Task: estimate the HSEsol result for Bi₃ClO₄ [C2/c].
Answer: calculated lowest direct bandgap 3.58 eV

Task: estimate the r2SCAN+D3 result for alpha-BiNbO₄.
Answer: calculated lowest direct bandgap 3.54 eV
Experimentally, BiNbO4 (P-1) has an optical gap of 3.36 eV (at an unstated temperature, by diffuse reflectance, on a polycrystal).

Q: What does B3LYP give for diaspore (AlHO₂)?
A: The calculated lowest direct bandgap is 7.74 eV.

Q: What does r2SCAN0 give for orthorhombic CuLiO₄V?
A: The calculated lowest direct bandgap is 4.74 eV.
Experimentally, it has an optical gap of 2.15 eV (single crystal, along b, ellipsometry on cooling).

Task: estimate the r2SCAN+D4 result for α-MoO₃.
Answer: calculated lowest direct bandgap 3.23 eV
Measurements on MoO3 (orthorhombic alpha-MoO3, Pnma) find a smallest direct gap of 3.2 eV (nanostructure, diffuse reflectance spectroscopy).

Q: What does PBE0 give for La₂ZrS₅ (lanthanum zirconium sulfide) [Pnma] (geometry optimized with r2SCAN)?
A: The calculated lowest direct bandgap is 2.55 eV.

Q: What does B3LYP give for sperrylite (As₂Pt) (geometry optimized with r2SCAN)?
A: The calculated lowest direct bandgap is 1.61 eV.

Q: What does AM05 give for olivine LiNiO₄P?
A: The calculated lowest direct bandgap is 1.09 eV.
As measured, it has an optical gap of 5.1 eV (powder, main absorption edge in diffuse reflectance).

Task: estimate the r2SCANh result for α-MnO₄S.
Answer: calculated lowest direct bandgap 5.40 eV

Task: estimate the DD-r2SCANH result for rock-salt SnTe [Fm-3m] (on the r2SCAN structure).
Answer: calculated lowest direct bandgap 0.18 eV
As measured, SnTe (Fm-3m) has a band gap of 0.18 eV (NaCl type, at L).

Q: What does PBE0 give for cubic Br₆Cs₂Sn (r2SCAN+rVV10 optimized structure)?
A: The calculated lowest direct bandgap is 3.07 eV.

Task: estimate the G₀W₀@r2SCAN+U result for ClFeO [Pmmn] (at the r2SCAN+U+rVV10 geometry).
Answer: calculated lowest direct bandgap 3.43 eV

Task: estimate the r2SCANh result for Sb2O5 [C2/c].
Answer: calculated lowest direct bandgap 2.34 eV

Task: estimate the G₀W₀@HSE06 result for Ba4Ge3S9Cl2 [P63] (on the r2SCAN+rVV10 structure).
Answer: calculated lowest direct bandgap 4.76 eV
Experimentally, it has a band gap of 2.91 eV (hexagonal).

Q: What does B3LYP give for CuNb₃O₈ (copper niobium oxide) [P2₁/c]?
A: The calculated lowest direct bandgap is 2.52 eV.
When it is measured, the smallest direct gap is 1.45 eV (powder, optical absorption edge).

Q: What does LAK give for Gd4GaSbS9 [Aea2] (on the r2SCAN structure)?
A: The calculated lowest direct bandgap is 2.85 eV.
Experiment gives it a band gap of 2.41 eV (orthorhombic).

Q: What does SCAN give for scheelite-type MoO₄Pb?
A: The calculated lowest direct bandgap is 3.11 eV.

Task: estimate the r2SCAN0 result for NaH3Se2O6 [P21/c].
Answer: calculated lowest direct bandgap 7.17 eV
Experimentally, NaH3Se2O6 (P21/c) has an optical gap of 4.9 eV (single crystal, 298 K, approximate value, optical absorption edge).

Q: What does HSE06, corrected for spin-orbit coupling give for Tl₄PbTe₃ (thallium lead telluride) [I4/mcm]?
A: The calculated lowest direct bandgap is 0.08 eV.
In experiments on Tl4PbTe3 (I4/mcm), the band gap is 0.19 eV (tetragonal, single crystal, ellipsometry / UV-vis diffuse reflectance).

Task: estimate the BEEF-vdW result for fangite (AsS₄Tl₃).
Answer: calculated lowest direct bandgap 1.99 eV
In the lab, it shows a band gap of 1.8 eV.

Task: estimate the PBE0 result for BaHo₂CuO₅ (barium holmium copper oxide) [Pnma] (remark: 4f levels left out).
Answer: calculated lowest direct bandgap 4.55 eV

Q: What does MS2 give for monoclinic NiP₂ [C2/c]?
A: The calculated lowest direct bandgap is 0.22 eV.
Experimentally, it has an optical gap of 0.73 eV (300 K, direct).

Q: What does B3LYP give for CsDyZnTe₃ (cesium dysprosium zinc telluride) [Cmcm] (remark: 4f levels left out)?
A: The calculated lowest direct bandgap is 2.58 eV.
Measurements on it find a band gap of 2.12 eV (approximate value).

Q: What does r2SCANh give for KEuPSe4 [P21/m] (on the r2SCAN+rVV10 structure)?
A: The calculated lowest direct bandgap is 0.94 eV.
In the lab, KEuPSe4 (P21/m) shows a band gap of 1.88 eV.

Q: What does an optimally tuned hybrid with spin-orbit coupling give for K3NaSn3Se8 [P4/nbm] (on the r2SCAN+rVV10 structure)?
A: The calculated lowest direct bandgap is 3.02 eV.

Q: What does B3LYP give for alpha-As₂BaZn₂ (geometry optimized with r2SCAN)?
A: The calculated lowest direct bandgap is 1.29 eV.

Q: What does G₀W₀@r2SCAN, plus r2SCAN's shift by spin-orbit coupling give for Br₉Cs₃Sb₂ [P3̄m1] (r2SCAN+rVV10 optimized structure)?
A: The calculated lowest direct bandgap is 3.08 eV.
Measurements on Br9Cs3Sb2 (P-3m1) find an optical gap of 2.3 eV (trigonal).

Task: estimate the DFT-HSE06 result for spinel CdS₄Sc₂.
Answer: calculated lowest direct bandgap 1.97 eV
In the lab, it shows an optical gap of 2.3 eV (spinel, optical absorption).

Q: What does revPBE+D3 give for CsS₂Sb [P2₁/c]?
A: The calculated lowest direct bandgap is 2.03 eV.

Task: estimate the HSE06+D3 result for CsGeI₃ [R3m].
Answer: calculated lowest direct bandgap 0.89 eV
In the lab, it shows a band gap of 1.63 eV.

Q: What does BLYP give for K3Cr2P3S12 [P21/c] (remark: it relaxed far from the starting structure)?
A: The calculated lowest direct bandgap is 1.63 eV.

Task: estimate the DD-r2SCANH with spin-orbit coupling result for calcium ferrite-type In₂O₄Sr (geometry optimized with r2SCAN).
Answer: calculated lowest direct bandgap 4.55 eV
Experiment gives In2O4Sr (Pnma) a band gap of 3.6 eV (tunnel structure).